DFT results

[SevenNet-l3i5 (machine-learned potential)] trigonal WMoSTe3 [P3m1, #156], neutral vacancy on the Te sublattice (V_Te) (site 3 of 3), 24-atom cell, chemical potentials of the pure elements (remark: doubtful: it includes the strain energy of another functional's geometry): defect formation energy = 1.53 eV
[PBEsol] CdSnO3 [C2/m] (remark: doubtful): static dielectric constant = 12.8
[r²SCAN] hexagonal HfVN2 [P-6m2, #187] (remark: doubtful: a missing or small moment may come from starting with too little spin, or none): density of states within about 0.4 eV of the Fermi energy = 0.631 states/eV per atom
[SevenNet-0 (machine-learned potential)] hexagonal TiC (10-10) surface [P63/mmc, #194], film 9.3 angstroms in thickness: surface formation energy = 2.05 J m⁻²; vs experimental value: TiC (Fm-3m): mean surface energy 1.19 J/m² (face)
[PBEsol] trigonal ScAlN2 (11-20) surface [P3m1, #156], film 8.3 angstroms in thickness: valence band maximum below the vacuum level = 4.34 eV
[MACE-MPA-0+D3(BJ) (machine-learned potential)] ScGaAl2O6 [R3]: polycrystalline shear wave velocity = 4.758 km s⁻¹, Debye temperature ΘD from the average sound velocity = 743.2 K
[PBEsol] cubic In (001) surface [I-43d, #220], film 9.0 angstroms in thickness (remark: doubtful): density of states within about 0.2 eV of the Fermi energy = 0.464 states/eV per atom
[HSE06@PBE] orthorhombic GeSi3 (100) surface [Pmn21, #31], 5.9-Å-thick slab passivated with hydrogen: electron affinity χ = 2.68 eV
[PBEsol] trigonal NbSi2 [P3112, #151], substitutional vanadium on the Nb site, 1/9 substitution: density of states within about 0.4 eV of the Fermi energy = 0.341 states/eV per atom
[PBEsol] α-CsHF2 [I4/mcm], (100) surface, 15.3 Å film: film thickness t from the outermost nuclear positions = 13.53 Å, minimum nearest-neighbour distance = 1.095 Å
[PET-MAD-S 1.6 (machine-learned potential)] orthorhombic IrMoO5 (010) surface [Amm2, #38], film 9.9 angstroms in thickness: surface formation energy = 0.86 J m⁻²
[HSEsol] rhombohedral Al2B3N5 [R3m, #160]: calculated largest energy gap near the Fermi level = 3.848 eV, calculated E_LUMO − E_HOMO = 3.848 eV
[PET-OMat-S (machine-learned potential)] WN [P63mc]: mean atomic volume = 11.9 Å^3/atom; vs experimental value: WN (P-6m2): volume 10.23 Å³/atom (diffraction)
[PBEsol] monoclinic Sc3Al2N5 [C2/m, #12]: calculated largest energy gap near the Fermi level = 0.371 eV, calculated E_LUMO − E_HOMO = 0.371 eV
[revPBE] tetragonal ZrO2 (100) surface [P42/nmc, #137], film 9.1 angstroms in thickness: valence band maximum below the vacuum level = 4.92 eV
[PBE] rhombohedral LaYCo2O6 [R32, #155]: mean atomic volume = 10.9 Å^3/atom
[PBE] monoclinic Zn2Hg2S2TeSe [Pm, #6]: mass per unit volume = 6.242 g cm⁻³, average nearest-neighbor distance = 2.469 Å, mean bond length at the Se site for 4-fold coordination = 2.566 Å, mean bond length at the Te site for 4-fold coordination = 2.701 Å
[r2SCAN+SOC] trigonal B6N3Sb2P [P31m, #157]: formation enthalpy = 0.49 eV/atom
[PET-OMat-S+D3(BJ) (machine-learned potential)] monoclinic ZrSnS4 [P2/m, #10], two-dimensional crystal, 1-layer slab: energy of cleavage = 0.36 J m⁻²
[MACE-MPA-0 (machine-learned potential)] Li4Al3GaO8 [C2]: bulk modulus B0 = 90 GPa
[PET-OMAD-S+D3(BJ) (machine-learned potential)] In4TeSe2S [Cm], sheet, 1 layer: formation enthalpy = -0.29 eV/atom
[PET-OMat-S (machine-learned potential)] orthorhombic FeCo3Ni4B4 [Amm2, #38]: mean atomic volume = 8.7 Å^3/atom
[PBEsol+D3] Ga4TeSe3 [P3m1], Cl substituting for Se (site 2 of 3), 16.7% Cl: calculated E_LUMO − E_HOMO = 0.000 eV
[PBE+D3(BJ)] In2SeS [R3m]: unit-cell parameter a = 3.949 Å, c = 24.43 Å, mass per unit volume = 5.144 g cm⁻³, average nearest-neighbor distance = 2.592 Å, mean interlayer spacing ⟨d⟩ = 8.145 Å
[LDA] 1T-TiSe2 [P-3m1], sheet, 2 layers: vacuum work function = 5.63 eV
[rev-vdW-DF2] WMo3Te8 [Imm2], neutral W-on-Mo antisite (site 1 of 2), 24-atom cell, from the pure elements: defect formation energy = 0.60 eV
[PBE] orthorhombic MgZnGe4O10 [Amm2, #38]: modulus of rigidity (Hill average) = 66.82 GPa, polycrystalline Young's modulus (Hill) = 176.3 GPa, highest zone-center phonon frequency of the computed cell = 809.7 cm^-1, mixing enthalpy with respect to Cmcm MgGe2O5 and Cmcm ZnGe2O5 = 0.241 meV per atom, Poisson's ratio from the Hill-averaged bulk and shear moduli = 0.320, speed of sound (longitudinal, polycrystalline) = 7.064 km s⁻¹
[PBE] roquesite (CuInS2): unit-cell parameter a = 5.578 Å, c = 11.24 Å, mass per unit volume = 4.607 g cm⁻³, average nearest-neighbor distance = 2.378 Å, minimum nearest-neighbour distance = 2.331 Å; vs experimental value: a = 5.52 Å (chalcopyrite, 300 K), density 4.71 g/cm³ (chalcopyrite)
[PBE] Hg [P6/mmm], (11-20) surface, 11.2 Å film: vacuum work function = 4.05 eV; vs experimental value: Hg (solid): work function 4.49 eV (bulk, stated for liquid or solid)
[PBEsol] tetragonal CoCu3 (110) surface [P4/mmm, #123], film 7.0 angstroms in thickness: average nearest-neighbor distance = 2.422 Å, film thickness t from the outermost nuclear positions = 5.309 Å, minimum nearest-neighbour distance = 2.311 Å
[PBEsol] rhombohedral TlBiSe2 (11-20) surface [R-3m, #166], film 8.6 angstroms in thickness: valence band maximum below the vacuum level = 4.76 eV
[PBE+D3] hexagonal K3P (0001) surface [P63/mmc, #194], film 15.2 angstroms in thickness: valence band maximum below the vacuum level = 2.11 eV